At the r2SCAN level, Pr3Mg4Tl4 (Immm) shows a resistivity ρ at 300 K of 43.0 micro-ohm cm.
According to r2SCAN, Nd3CuGa3 (C2/m) has a resistivity ρ at 300 K of 144.1 micro-ohm cm.
At the PBEsol level, Hf2ZrC2 (C2/m) shows a resistivity ρ at 300 K of 18.8 micro-ohm cm.
At the PBEsol level, La5Ni2Al3 (Cmcm) shows a resistivity ρ at 300 K of 191.0 micro-ohm cm.
At the r2SCAN level, Zr4N3 (R-3m) shows a resistivity ρ at 300 K of 62.8 micro-ohm cm.
At the PBEsol level, RbAu3Sn4 (P4/mmm) shows a resistivity ρ at 300 K of 23.8 micro-ohm cm.
At the r2SCAN level, ScNiSi (Pnma) shows a resistivity ρ at 300 K of 36.5 micro-ohm cm.
According to r2SCAN, cubic BaNbO3 has a resistivity ρ at 300 K of 9.9 micro-ohm cm.
According to PBEsol, dizirconium silicide (I4/mcm) has a resistivity ρ at 300 K of 19.5 micro-ohm cm. Experiment gives it a resistivity of 49.4 μΩ cm (tetragonal).
According to r2SCAN, tetragonal molybdenum monoboride has a resistivity ρ at 300 K of 13.3 micro-ohm cm. As measured, MoB (I41/amd) has a resistivity of 45 μΩ cm (α, tetragonal).
According to r2SCAN, LaTc2Si2 (Imma) has a resistivity ρ at 300 K of 47.7 micro-ohm cm.
According to r2SCAN, LuPtSn (P-62m) has a resistivity ρ at 300 K of 30.0 micro-ohm cm.
According to r2SCAN, Ta4Ga2C (C2/m) has a resistivity ρ at 300 K of 26.7 micro-ohm cm.
At the r2SCAN level, Y4P3Se (I4/mmm) shows a resistivity ρ at 300 K of 16.3 micro-ohm cm.
At the PBEsol level, Ti2PbSi3 (Pmmn) shows a resistivity ρ at 300 K of 42.4 micro-ohm cm.
At the r2SCAN level, Y2Rh3Sn5 (Cmc21) shows a resistivity ρ at 300 K of 41.5 micro-ohm cm. Measurements on it find a resistivity of 48 μΩ cm (polycrystal, 290 K, cast sample).
According to r2SCAN, Sm2PdP2 (P63/mmc) has a resistivity ρ at 300 K of 58.6 micro-ohm cm.
According to PBEsol, Nb3Ge2 (P4/mbm) has a resistivity ρ at 300 K of 56.4 micro-ohm cm.
According to r2SCAN, Y4ZnS2 (Cmcm) has a resistivity ρ at 300 K of 99.0 micro-ohm cm.
At the r2SCAN level, Zr4C3N (R-3m) shows a resistivity ρ at 300 K of 14.1 micro-ohm cm.
According to r2SCAN, Sc5Se2 (C2/c) has a resistivity ρ at 300 K of 274.6 micro-ohm cm.
At the r2SCAN level, hafnium lead carbide MAX phase shows a resistivity ρ at 300 K of 16.5 micro-ohm cm.
At the r2SCAN level, Hf4GeN3 (P63/mmc) shows a resistivity ρ at 300 K of 37.5 micro-ohm cm.
According to r2SCAN, Ti2InC (P6_3/mmc) has a resistivity ρ at 300 K of 11.8 micro-ohm cm. When Ti2InC (P63/mmc) is measured, the resistivity is 20 μΩ cm (polycrystal, 295 K).